When TaSiP<sub>2</sub> (Amm2, no. 38) is calculated with BEEF-vdW, the enthalpy of formation is -0.29 eV atom⁻¹.
When TlCdRhCl6 (P312) (+0.5% biaxial strain in the (10-10) plane) is calculated with optB88-vdW, the E<sub>strained</sub> − E<sub>unstrained</sub> is 0.192 meV atom⁻¹ and the mean in-plane stress σ<sub>∥</sub> (positive = tensile) is 0.132 GPa.
When AgAlS2 (R-3m) (-3.6% uniaxial strain along [1-100], other dimensions held) is calculated with r²SCAN50, the calculated energy gap is 4.91 eV. When unstrained AgAlS2 (I-42d) is measured, the band gap is 3.13 eV (single crystal, room-temperature gap).
When Li<sub>2</sub>GeSe<sub>3</sub> (Imm2, no. 44) is calculated with BLYP (remark: doubtful), the electron band mass is 0.38 m_e.